DFT results

According to HSE06@PBE, monoclinic Al3Ga3As4Sb2 (Cm, monoclinic) has a calculated band gap Eg of 1.14 eV.
Experimentally, BPO4 (tetragonal, I-4) has a density of 2.804 g/cm³ (X-ray density, grown by chemical transport). Experimentally, unstrained BPO4 (high-cristobalite type, I-4) has a = 4.332, c = 6.64 Å (X-ray diffraction). At the PBEsol level, cristobalite-type BPO4 (I-4) (+1.6% biaxial strain in the (001) plane) shows a unit-cell edge length a of 4.455 Å, a c-axis length of 6.617 Å, a mass density of 2.675 g cm⁻³, a nearest-neighbor distance averaged over all atoms of 1.479 Å, a shortest B nearest-neighbour distance of 1.467 Å and a maximum first-shell B–neighbour separation r_max of 1.467 Å.
According to rSCAN, orthorhombic MgCd2Zn2Te5 (Imm2, orthorhombic) (+2% equibiaxial strain in (001)) has a CBM effective mass of 0.12 m_0.
At the PBEsol level, Si2GeN4 (P21/m) shows a lowest zone-center optical phonon frequency (negative if imaginary) of 134.8 cm⁻¹.
According to PBE, hexagonal TaWS2Se2 (P-6m2, hexagonal) (remark: doubtful: it includes the strain energy of another functional's geometry) has a formation energy of -0.76 eV per atom.
At the PBE+D3(BJ) level, rhombohedral WSTe (R3m, rhombohedral) (+0.5% equibiaxial strain in (0001)) shows a lowest zone-center optical phonon frequency (negative if imaginary) of 152.7 cm⁻¹, a relative permittivity εr (electronic contribution, averaged over directions) of 15.01 and a mean long-wavelength refractive index of 3.874.
According to PBE, hexagonal TaNbCN (P-6, hexagonal) (uniaxial strain ε = +2% along [0001]) has an average volume per atom of 12.1 Å^3/atom.
According to PET-MAD-S 1.6+D3(BJ) (machine-learned potential), monoclinic GaB5N5P (Cm, monoclinic) has a compression modulus of 79 GPa.
As measured, ZrSiO4 (zircon, I41/amd) has a density of 4.669 g/cm³ (298 K, X-ray diffraction). At the PBEsol level, ZrSiO4 (P21/c) shows a mass density of 5.060 g cm⁻³, a nearest-neighbor distance averaged over all atoms of 1.823 Å, a unit-cell edge length a of 5.306 Å, a b-axis length of 4.571 Å, a c-axis length of 5.272 Å and a β (conventional cell) of 109.8 °.
Measurements on Si3N4 (P63/m) at ambient pressure find a volume of 10.40 Å³/atom (295 K, diffraction). According to PBEsol, willemite-II silicon nitride (under an applied pressure of 6 GPa) has an average volume per atom of 9.4 Å^3/atom.
At the PBE level, monoclinic PbCdS2 (Cm, monoclinic) (under uniaxial strain of -2.25% in the [001] direction, other dimensions fixed) shows a nearest-neighbor distance averaged over all atoms of 2.779 Å, a shortest Pb nearest-neighbour distance of 2.890 Å and a maximum first-shell Pb–neighbour separation r_max of 2.996 Å.
At the PBEsol level, trigonal Cd3MnAs2I2 (P3m1, trigonal) (uniaxial strain ε = +1% along [1-100]) shows an average volume per atom of 32.0 Å^3/atom.
At the PBE level, rhombohedral NaCu3OS (R3m, rhombohedral) shows an εs of 7.8.
In the lab, Zn3P2 (P42/nmc) shows a band gap of 1.5 eV (300 K, direct). At the HSE06 level, cubic zinc phosphide (Ia-3, cubic) shows a calculated direct gap Eg,dir of 1.115 eV.
At the optB88-vdW level, a nanosheet of MoReS4 (+1% in-plane biaxial strain) shows a WF of 4.64 eV.
According to PBEsol, orthorhombic MnCoB (Pnma, orthorhombic) (remark: not the ground state) has a mass density of 8.019 g cm⁻³, a nearest-neighbor distance averaged over all atoms of 2.077 Å, a unit-cell edge length a of 5.325 Å, a b-axis length of 3.155 Å, a c-axis length of 6.146 Å and a mean bond length between the B site and its 9 nearest neighbours of 2.155 Å.